Computed values

MoRh2 intermetallic (Cmcm) was studied in DFT-r2SCAN, where its cell volume per atom equals 14.2 Å³/atom.
Within HSEsol, Ag3PO4 (P-43n) is found to have a cell volume per atom of 13.3 Å³/atom. As measured, it has a volume of 13.68 Å³/atom (diffraction).
NiVTe2 (Pmna) was studied in DFT-r2SCAN, where its cell volume per atom equals 23.1 Å³/atom.
scandium niobium nitride (Sc2NbN3) (P-3m1) was studied in DFT-r2SCAN, where its cell volume per atom equals 11.0 Å³/atom.
silver fluoride (AgF2) (Pbcn) was studied in r²SCAN+rVV10, where its cell volume per atom equals 12.9 Å³/atom. In the lab, AgF2 (Pbca) shows a volume of 13.59 Å³/atom (diffraction).
Within r²SCAN+rVV10, tin selenide (Sn2Se3) (P-3m1) is found to have a cell volume per atom of 26.1 Å³/atom.
GeVO4 (Cmmm) was studied in r²SCAN+U, where its cell volume per atom equals 9.6 Å³/atom.
SnCdGeAsP (P1) was studied in r²SCAN+rVV10, where its cell volume per atom equals 25.7 Å³/atom.
Within DFT-r2SCAN, iron nickel arsenide (FeNiAs4) (P21/c) is found to have a cell volume per atom of 15.8 Å³/atom.
TaSi (Immm) was studied in DFT-r2SCAN, where its cell volume per atom equals 16.3 Å³/atom.
Within r²SCAN+rVV10, scheelite-type TcAgO4 (I41/a) is found to have a cell volume per atom of 13.1 Å³/atom. In the lab, it shows a volume of 13.84 Å³/atom (100 K, diffraction).
La2Pt7In12 intermetallic (P-6) was studied in DFT-r2SCAN, where its cell volume per atom equals 21.5 Å³/atom.
Within r²SCAN+rVV10, wurtsalt ZrZnN2 is found to have a cell volume per atom of 12.2 Å³/atom.
Within DFT-r2SCAN, Ta5B6 (Cmmm) is found to have a cell volume per atom of 10.6 Å³/atom. In experiments on it, the volume is 10.61 Å³/atom (diffraction).
hafnium tantalum aluminum carbide (HfTaAlC) (P-6m2) was studied in DFT (LDA), where its cell volume per atom equals 14.7 Å³/atom.
Within HSE06+D3, bismuth gallium sulfide (Bi2Ga4S9) (P21/m) is found to have a cell volume per atom of 20.0 Å³/atom.
Mg2VN3 (Cmc21) was studied in DFT-r2SCAN, where its cell volume per atom equals 12.0 Å³/atom.
Within DFT-r2SCAN, KNaTiO3 (C2/c) is found to have a cell volume per atom of 14.2 Å³/atom.
rubidium zinc chloride (RbZnCl3) (P21) was studied in DFT-r2SCAN, where its cell volume per atom equals 33.0 Å³/atom.
Within r²SCAN+rVV10, Sb3O4F (P21/c) is found to have a cell volume per atom of 17.3 Å³/atom.
nickel platinum silicide (NiPt3Si4) (P21/m) was studied in DFT (LDA), where its cell volume per atom equals 13.9 Å³/atom.
K2Pt(IO3)6 (R-3) was studied in DFT-r2SCAN, where its cell volume per atom equals 15.4 Å³/atom.
lanthanum hafnium antimonide (La3HfSb5) (P63/mcm) was studied in r²SCAN+rVV10, where its cell volume per atom equals 28.3 Å³/atom.
Within DFT-r2SCAN, PrZr6Sb7O24 (P1) is found to have a cell volume per atom of 15.1 Å³/atom.
Within r²SCAN+rVV10, MgBiSb (P4/nmm) is found to have a cell volume per atom of 29.2 Å³/atom.
Within r²SCAN+rVV10, NbSeBr3 (P2/c) is found to have a cell volume per atom of 28.3 Å³/atom. In experiments on NbSeBr3 (P2/c), the volume is 28.31 Å³/atom (293 K, diffraction).
Within r²SCAN+U, Ca8La8Fe8Sn7RuO48 (P1) is found to have a cell volume per atom of 12.4 Å³/atom.
GdTeI (Pmmn) was studied in DFT-r2SCAN, where its cell volume per atom equals 41.2 Å³/atom.
Ti4FeZn (P4/mmm) was studied in DFT-r2SCAN, where its cell volume per atom equals 15.1 Å³/atom.
NdKGeS4 (P21) was studied in DFT-r2SCAN, where its cell volume per atom equals 26.6 Å³/atom.
Within r²SCAN+rVV10, Ca6Mg2Cd intermetallic (P42/mnm) is found to have a cell volume per atom of 34.0 Å³/atom.
Within DFT-r2SCAN, YRhCd2 intermetallic (Cmcm) is found to have a cell volume per atom of 21.1 Å³/atom.